1. Hf8C3N3 (space group C2/m), -2% biaxial strain in the (001) plane: optB88-vdW D(E) averaged from about 0.4 eV below to about 0.4 eV above E_F 0.430 states/eV per atom
2. Zn4SSeTe2 (space group Pm): MACE-MPA-0 (machine-learned potential) mean atomic volume 25.7 A^3/atom
3. MgSn2O3, 2D sheet, +2% uniaxial strain along the shortest lattice vector: DFT (PBE) IP 4.88 eV
4. TiTa2NbC4 (space group Cmmm), biaxially strained by +0.8% in the (001) plane: DFT (PBE) D(E) averaged from about 0.2 eV below to about 0.2 eV above E_F 0.321 states/eV per atom, strain-induced change in total energy 2.675 meV atom⁻¹, average in-plane stress (tensile positive) 4.948 GPa
5. Ge (germanium) (space group Cmcm): Tersoff (force field) Debye temperature from elastic constants 293.3 K; vs expt.: Ge (Fd-3m): Debye temperature = 374 K
6. ZrSe3 (zirconium triselenide) (space group P2_1/m): PBE+D3(BJ) D(E) averaged from about 0.2 eV below to about 0.2 eV above E_F 0.102 states/eV per atom
7. Sr4PtO6 (space group R-3c), +2% uniaxial strain along [1-100]: DFT (PBEsol) (remark: doubtful) effective mass of electrons 2.14 mₑ
8. CuGaS2 (space group P3m1), -1% biaxial strain in the (10-10) plane: PET-OMAD-S (machine-learned potential) strain-induced change in total energy 1.293 meV atom⁻¹, average in-plane stress (tensile positive) -1.168 GPa
9. Pb2ZrTiO6 (lead zirconate titanate 50/50) (space group P4mm), biaxially strained by -2.4% in the (110) plane: DFT (PBEsol) strain-induced change in total energy 11.13 meV atom⁻¹, average in-plane stress (tensile positive) -5.747 GPa
10. PbSnO3 (lead metastannate) (space group Pm-3m), lattice fixed to that of PbTiO3: DFT (PBEsol) computed band gap 2.85 eV; vs expt.: unstrained PbSnO3 (Fd-3m): band gap = 2.8 eV (powder, UV-vis diffuse reflectance)
11. In3Ga2AlP6 (space group P3m1), ε_biax = +2.4% in the (0001) plane, all other strains zero: DFT (PBEsol) strain-induced change in total energy 13.58 meV atom⁻¹, average in-plane stress (tensile positive) 3.857 GPa
12. Cs2SiF6 (caesium hexafluorosilicate) (space group Fm-3m), uniaxially strained by +2% along [111], zero transverse strain: r2SCAN+D3(BJ) static dielectric constant 4.9
13. CuS (cupric sulfide) (space group P4_2/mmc), +0.8% [100] uniaxial strain: DFT (PBEsol) (remark: doubtful) avg. transverse strain ε_T -0.093 %
14. V6As5P (space group P-62m), at 3 GPa: DFT (PBEsol) D(E) averaged from about 0.4 eV below to about 0.4 eV above E_F 0.667 states/eV per atom
15. PdCo2IrGe2 (space group P-6m2): DFT (PBEsol) D(E) averaged from about 0.2 eV below to about 0.2 eV above E_F 1.026 states/eV per atom, degree of spin polarisation around E_F -47.27 %, largest on-site spin moment 1.177 Bohr magnetons
16. KSnS2 (space group R-3m), +2% [0001] uniaxial strain: DFT (PBEsol) unit cell dimension a 3.915 angstrom, c lattice constant 22.57 angstrom, volumetric mass density 3.692 g cm⁻³, average nearest-neighbor distance 2.839 angstrom, d_min(K–first shell) 3.181 angstrom, longest K–X distance (X = first-shell neighbor) 3.181 angstrom; vs expt.: unstrained KSnS2 (R-3m): a = 3.67, c = 25.61 Å (diffraction)